Simulation summary

In experiments on undoped MgSiP2 (chalcopyrite, I-42d), the band gap is 2.34 eV (UV-vis-NIR transmittance). We ran r²SCAN on Cu substituting for Mg in chalcopyrite MgSiP2 in I-42d (1 in 16) and found that its calculated widest gap near the Fermi level is 1.145 eV and its calculated gap between filled and empty levels is 0.183 eV.

When Al₂BRh₆ in Fm3̄m, #225 is calculated with optB88-vdW (remark: doubtful: it includes the strain energy of another functional's geometry), the formation energy is -0.5 eV/atom.

When a (110) film of CrZn4 (about 13 Å thick ({210} on the underlying cubic axes), with Ag for the outermost Zn) is calculated with PBEsol, the net magnetic moment is 0.7 μB/atom.

When the (001) surface of TaPt3Ni in C2/c (8.9 Å film) is calculated with HSE06 (remark: doubtful: it includes the strain energy of another functional's geometry), the surface energy is 2.2 J/m2.

When the (10-11) surface of TiAg2 in P6/mmm (6.7 Å film) is calculated with HSE06, the work function is 4.3 eV.

When FeTaV in Imma, #74 is calculated with PBEsol, the volume is 13 Å³/atom.

We ran optPBE-vdW on the RbSb(010) surface in P2₁/c, #14 (17.9 Å slab) (remark: doubtful: it includes the strain energy of another functional's geometry) and found that its surface energy is 0.4 J/m2.

We ran SCAN+rVV10 on the sodium acid fluoride(001) surface in Pnnm, #58 (8.6 Å slab) and found that its ionization energy is 8.4 eV.

When Ba2Au5As3 in C222 is calculated with SCAN+rVV10, the density of states within about 0.4 eV of the Fermi level is 0.301 states/eV per atom.

When the HfN₅Y₄(110) surface in I4/m, #87 (5.3 Å slab) is calculated with LDA (remark: doubtful), the work function is 1.5 eV.

We ran optB88-vdW on a neutral lanthanum vacancy (site 1 of 3) in La₅SbSi₂ in Fmmm, #69 (simulation box of 32 atoms) (remark: doubtful: the cells may differ in a second way, such as a distortion that only some of them made, so their differences needn't come from the stated change) and found that its density of states within about 0.4 eV of the Fermi level is 1.199 states/eV per atom.

We ran r²SCAN on the Ge₂TaZr₂(101) surface in P4/mbm, #127 (9.9 Å slab) and found that its mean distance to the nearest neighbour is 2.655 Å, its distance between the film's outermost nuclei is 9.205 Å and its shortest distance between two atoms is 2.535 Å.

We ran HSE06 on CHfNTa in P3m1, #156 and found that its density of states within about 0.4 eV of the Fermi level is 0.144 states/eV per atom.

We ran vdW-DF-cx on LaZrGe in I4/mmm and found that its density of states within about 0.4 eV of the Fermi level is 1.250 states/eV per atom.

We ran HSE06 on the AgAu₂GaSc₄(112̄0) surface in R3̄m, #166 (9.5 Å slab) and found that its work function is 3.8 eV.

When the Pt₅Ti(100) surface in Cmmm, #65 (3.9 Å slab) is calculated with TM (remark: doubtful: it includes the strain energy of another functional's geometry), the surface energy is 2.6 J/m2.

When Mg2Sn5 in P4/mbm is calculated with PET-MAD-S 1.6 (machine-learned potential), the shear modulus (Hill average) is 14.27 GPa, the Young's modulus (Hill average) is 38.92 GPa, the elastic constant C11 is 64.16 GPa, the elastic constant C12 is 48.18 GPa, the elastic constant C13 is 28.17 GPa and the elastic constant C33 is 90.29 GPa.

We ran r²SCAN on selenium-site sulfur in a sheet of AgP₂ScSe₆ (substituted fraction x = 1/18) and found that its electron affinity is 4.0 eV.

When neutral tungsten on the tantalum site in Ta₃W₅ in Im3̄m, #229 (simulation box of 32 atoms) is calculated with HSE06, the density of states within about 0.4 eV of the Fermi level is 0.417 states/eV per atom.

When a neutral tungsten vacancy in Al₅W in P1̄, #2 (36-atom supercell, W-rich conditions) is calculated with PBEsol, the formation energy is 2.5 eV.

We ran SevenNet-0 (machine-learned potential) on Cu₂La₄O in I4/mmm, #139 (remark: doubtful: it relaxed to a cell whose proportions differ from the given one's by over 8%) and found that its lowest optical phonon at the zone centre (negative if imaginary) is -119.2 cm⁻¹.

We ran TASK on a (100)-oriented film of Al₂BP₃ (film thickness ~7 Å, plane indexed on the ordered lattice) and found that its calculated smallest direct gap is 1.396 eV.

When the AgCoF₄(010) surface in Cmmm, #65 (14.5 Å slab) is calculated with vdW-DF2 (remark: not the ground state), the net magnetic moment is 0.4 μB/atom.

When AuGa₅Te₈ in C2, #5 is calculated with r²SCAN, the lattice constant a is 8.549 Å, the lattice constant b is 11.95 Å and the lattice constant c is 8.563 Å.

We ran HSE06 on AsCdGePSn in P1, #1 and found that its density of states within about 0.4 eV of the Fermi level is 0.045 states/eV per atom.

When Nb2Pt in P4/nmm is calculated with LDA, the density of states within about 0.4 eV of the Fermi level is 0.859 states/eV per atom.

When a (0001)-oriented film of CoIr₄ (≈11-Å-thick layer, film plane {111} in the underlying cubic frame, outermost Ir exchanged for Ru) is calculated with LDA, the work function is 5.4 eV.

We ran SCAN+rVV10 on the CaGeNi(100) surface in P4/nmm, #129 (8.3 Å slab) (remark: doubtful: it includes the strain energy of another functional's geometry) and found that its surface energy is 1.1 J/m2.

When HfTiZr2O2 in Pm is calculated with HISS+SOC, the density of states within about 0.4 eV of the Fermi level is 0.224 states/eV per atom and the energy of mixing from HfZrO and TiZrO in the P3m1 structure is 8.852 meV/atom.

When the (010) surface of LaInO3 in P21/m (8.2 Å film) is calculated with rVV10, the electron affinity is 3.0 eV.

We ran LDA on the Hf₂Ir₃Y₂(101̄1) surface in R3̄m, #166 (11.7 Å slab) (remark: doubtful: it includes the strain energy of another functional's geometry) and found that its surface energy is 2.3 J/m2.

When the (001) surface of Ni4ZnO5 in Immm (7.3 Å film) is calculated with HSEsol (remark: not the ground state), the largest spin moment on one atom is 1.708 μB.